According to r2SCAN meta-GGA, In6Rh4Sc3Zr3 [Amm2, no. 38] (P = 16 GPa) has a density of electronic states g(E) within roughly 0.4 eV on either side of the Fermi level of 0.510 states/eV per atom.
At the OFR2 level, ordered In0.375Ga0.5Al0.125As [Pm, no. 6] ((010) biaxial strain, ε∥ = +2%, ε⊥ = 0) shows an E(ε) − E(0) of 7.935 meV atom⁻¹ and an average in-plane stress (tensile positive) of 2.806 GPa.
At the DFT (PBEsol) level, Ca3Sc3Si2TaO14 [P321] shows an average volume per atom of 12.9 Å³/atom.
At the DFT (PBEsol) level, TiAgLaO4 [P4/nmm, no. 129] (P = 3 GPa) shows an effective mass of electrons of 0.64 m_e.
In experiments on C14H24Si2 (C2/m), a = 14.083, b = 10.649, c = 5.723 Å (single crystal, 173 K, single-crystal X-ray diffraction, on the paper's own axes). At the HSE06+D3 level, C14H24Si2 [C2/m] (at 0.5 GPa) shows a cell length a of 13.72 Å, a lattice constant b of 10.36 Å, a c lattice constant of 5.501 Å, a D_calc of 1.105 g/cm³, a nearest-neighbor distance averaged over all atoms of 1.132 Å and a shortest C–neighbor distance in the first coordination shell of 1.082 Å.
According to BEEF-vdW, Ni3Ru2Co2 [R3m, no. 160] (remark: doubtful: it includes the strain energy of another functional's geometry) has a ΔHf of 0.14 eV atom⁻¹.
According to HSE06 hybrid DFT, Ag3KRb2Sb2 [R-3m, no. 166] (+2% biaxial strain parallel to (10-10)) has a calculated bandgap of 1.87 eV.
According to DFT (PBEsol), lanthanum tantalate [Pbca, no. 61] (-2.4% biaxial strain parallel to (001)) has a reciprocal of the direction-averaged inverse hole effective mass of 0.986 m_e, an E(ε) − E(0) of 17.03 meV atom⁻¹ and an average in-plane stress (tensile positive) of -8.361 GPa.
According to PET-OMat-S (machine-learned potential), Ag2CaGeS3Se [P2_1, no. 4] has a bulk modulus K of 33 GPa.
At the BEEF-vdW level, Co5Mo [Cmmm, no. 65] (+1.5% biaxial strain parallel to (100)) shows a magnetic moment per atom of 0.88 μB/atom.
At the r2SCAN meta-GGA level, AlCuSSe [I2_12_12_1, no. 24] shows a calculated bandgap of 1.84 eV.
At the HSE06+D3 level, GeH2Br2 [C2/c] shows an average volume per atom of 25.0 Å³/atom.
At the HSE06 hybrid DFT level, AlGa3NP3 [Amm2, no. 38] shows a calculated bandgap of 0.25 eV.
According to MACE-MPA-0 (machine-learned potential), Rh2B3 [P6_3/mmc, no. 194] (remark: doubtful: it relaxed to a cell whose proportions differ from the given one's by over 8%) has a bulk modulus K of 233 GPa.
At the r2SCAN meta-GGA level, AlCuNb [Imma, no. 74] shows a bulk modulus K of 170 GPa.
At the PBEsol+DMFT level, strontium copper oxychloride [I4/mmm, no. 139] shows a max. long-lived d moment (PM state) of 0.813 μ_B and a maximum short-time (τ = 0) d-shell moment of 0.922 μ_B.
At the r2SCAN meta-GGA level, PtCo4Nb [F-43m, no. 216] (remark: doubtful) shows an average volume per atom of 12.6 Å³/atom.
According to DFT (PBEsol), Ti2Ru2CoCuAl2 [P-4m2] (P-4m2 order with 100% unlike pairs) has an average volume per atom of 13.2 Å³/atom.
At the MACE-MPA-0 (machine-learned potential) level, SmNiSi [I41md] shows an average volume per atom of 19.1 Å³/atom.
At the r2SCAN+rVV10 level, PtN2 [Pa-3] (-0.5% biaxial strain in the (111) plane) shows an effective mass of electrons of 0.59 m_e.
According to r2SCAN meta-GGA, InB2N3 [P6_3/m, no. 176] (P = 2 GPa) has an effective mass of electrons of 0.29 m_e.
At the WC level, VBaI4 [P2/m, no. 10] (FM configuration) shows a largest on-site spin moment of 2.598 μ_B.
When unstrained YGe2 (ThSi2 type, I41/amd) is measured, a = 4.064, c = 13.669 Å (powder X-ray diffraction). At the r2SCAN meta-GGA level, YGe2 [I4_1/amd, no. 141] (-1% biaxial strain parallel to (001)) shows a cell length a of 3.929 Å, a c lattice constant of 16.61 Å, a D_calc of 6.069 g/cm³, a nearest-neighbor distance averaged over all atoms of 2.690 Å, a shortest Ge–neighbor distance in the first coordination shell of 2.501 Å and a maximum first-shell Ge–neighbour separation r_max of 2.603 Å.
According to HSE06 hybrid DFT, HfCdMgO4 [Imma, no. 74] has a calculated bandgap of 4.31 eV.
According to r2SCAN meta-GGA, C40 titanium disilicide [P6_222, no. 180] (P = 3 GPa) has a density of electronic states g(E) within roughly 0.2 eV on either side of the Fermi level of 0.362 states/eV per atom.
According to MACE-MPA-0 (machine-learned potential), Al2V2FeMn3 [Fmmm, no. 69] has a VRH shear modulus G of 104.5 GPa, a Hill-averaged Young's modulus of 262.1 GPa, a Poisson's ratio (Voigt–Reuss–Hill average) of 0.255, an aggregate compressional wave velocity VP of 7.043 km/s, a polycrystalline shear wave velocity of 4.040 km/s and a Debye temperature from elastic wave velocities of 580.2 K.
Measurements on unstrained Co (A1, Fm-3m) find a band gap of 0 eV (metallic, no gap). According to MGGAC, cobalt [Fm-3m, no. 225] (-1% strain applied along the [001] axis) has a calculated bandgap of 0.00 eV.
At the PET-OMAD-S (machine-learned potential) level, Mg3S2Te [Immm, no. 71] (remark: without LO-TO splitting) shows an ω_max(Γ) of 298 1/cm.
At the LAK level, Pt5ScAs [P4/mmm, no. 123] (remark: doubtful: it includes the strain energy of another functional's geometry) shows a ΔHf of -0.81 eV atom⁻¹.
According to r2SCAN meta-GGA, AgCuPd6Fe2 [Cm, no. 8] has a magnetic moment per atom of 0.77 μB/atom.
According to HSE06 hybrid DFT, TiMg6S8 [Fm-3m, no. 225] has a photon energy at which the absorption coefficient reaches 10 μm⁻¹ of 2.603 eV, a spectral reflectance at 589 nm of 20.22 %, a real part of the complex refractive index at 589 nm of 2.634, an imaginary refractive index (589 nm) of 0.000, a real part of the complex refractive index at 193 nm of 2.896 and an imaginary refractive index (193 nm) of 0.771.
According to PET-OMAD-S (machine-learned potential), AuTa5 [C2/m, no. 12] has a bulk modulus K of 193 GPa.